crystal & symmetry & system & method & remark & result & observed \\
\hline
Ti4Zr & I4/m & - & r²SCAN+D3(BJ)+SOC & - & volume 18 Å^3/atom & - \\
SrPbMg2O2S2 & P3m1 & - & rVV10 & - & polycrystalline shear modulus in the Voigt-Reuss-Hill approximation 27.68 GPa; E_Hill 72.62 GPa; elastic tensor component C11 101.2 GPa; elastic tensor component C12 47.14 GPa; elastic tensor component C13 47.35 GPa & - \\
LiAsF6 & Fm-3m & - & PET-MAD-S 1.6 (machine-learned potential) & without LO-TO splitting & top zone-centre optical mode 691 cm^-1 & LiAsF6 (R-3): highest zone-centre phonon 712 cm⁻¹ (powder, infrared absorption) \\
Ga2AlN2P & Imm2 & (100) biaxial strain, ε = +0.5% & r2SCAN & - & frequency of the lowest Γ-point optical mode (negative values denote imaginary frequencies) 157.2 cm^-1 & - \\
Ba2Ir2CuRhB4 & C222 & - & r2SCAN & - & frequency of the lowest Γ-point optical mode (negative values denote imaginary frequencies) 74.88 cm^-1 & - \\
CuPdIn & C2/m & - & LDA & doubtful: it includes the strain energy of another functional's geometry & heat of formation -0.2 eV/atom & - \\
In5SnSb3Te & P1 & -2.4% [010] uniaxial strain & PET-OMat-S (machine-learned potential) & without LO-TO splitting & top zone-centre optical mode 177 cm^-1 & - \\
hcp Pd & P63/mmc & - & TPSS & doubtful & Fermi velocity averaged over the Fermi surface 2.305 10⁵ m/s & - \\
Ga2Al3P3As2 & R3m & +1% biaxial (0001) strain at constant perpendicular cell length & optB88-vdW & - & calculated minimum direct band gap 1.276 eV & - \\
Sr2AgZn & Fm-3m & - & PBEsol+SOC & - & density of states within about 0.2 eV of the Fermi energy 0.842 states/eV per atom; Fermi velocity averaged over the Fermi surface 5.027 10⁵ m/s & - \\
Se & Cmme & - & LDA & - & frequency of the lowest Γ-point optical mode (negative values denote imaginary frequencies) 47.85 cm^-1 & - \\
CsRb3Au2Bi2 & Pm & - & PBEsol & doubtful & relative permittivity ε_r (electronic contribution, averaged over directions) 8.489; directionally averaged long-wavelength refractive index 2.914 & - \\
Mg2TeS & Cm & - & r2SCAN & - & relative permittivity ε_r (electronic contribution, averaged over directions) 4.517; directionally averaged long-wavelength refractive index 2.125 & - \\
hexagonal Laves phase ZrAl2 & - & - & vdW-DF-cx & - & volume 17 Å^3/atom & - \\
WZrTi2N4 & Pmm2 & - & SevenNet-l3i5 (machine-learned potential) & without LO-TO splitting & top zone-centre optical mode 676 cm^-1 & - \\
BaFBr & P-6m2 & on the lattice of BaFI & PBEsol & - & calculated minimum direct band gap 4.323 eV & unstrained BaFBr (P4/nmm): optical gap 7.6 eV (excitation spectrum threshold) \\
Sc2ZrPt3 & Immm & - & SOGGA11 & - & density of states within about 0.2 eV of the Fermi energy 0.520 states/eV per atom & - \\
W2IrPt & Pmmm & - & r²SCAN+SOC & - & volume 15 Å^3/atom & - \\
TiSi3C4 & Amm2 & +2% biaxial strain in the (001) plane, other dimensions held & HSE06 & - & calculated energy band gap 2.4 eV & - \\
SrMoF6 & I4/m & - & vdW-DF-C09 & - & density of states within about 0.2 eV of the Fermi energy 0.973 states/eV per atom; spin polarization near E_F 100 %; largest local spin magnetic moment μ_spin 1.615 Bohr magnetons & - \\
Mn2Cd2SSe3 & R3m & - & PBEsol & not the ground state & heat of formation -0.4 eV/atom & - \\
GaGe2P & I-42d & - & LDA & - & calculated energy band gap 0.3 eV & - \\
MgLuNS & P4/mmm & constrained to the MgScNS lattice & HSE06 & - & calculated minimum direct band gap 1.810 eV & - \\
Mo4B2SnGe & P-6m2 & - & PBEsol & - & elastic tensor component C33 323.0 GPa; elastic tensor component C44 123.8 GPa; VRH Poisson's ratio 0.295; aggregate compressional wave velocity V_P 6.166 km s⁻¹; v_t (polycrystal) 3.325 km s⁻¹; Debye temperature from elastic constants 458.3 K & - \\